DFT results

As measured, GaAs (F-43m) has a band gap of 1.42 eV (zincblende, 300 K, spectroscopic ellipsometry). LDA predicts that GaAs has a calculated energy gap of 0.50 eV.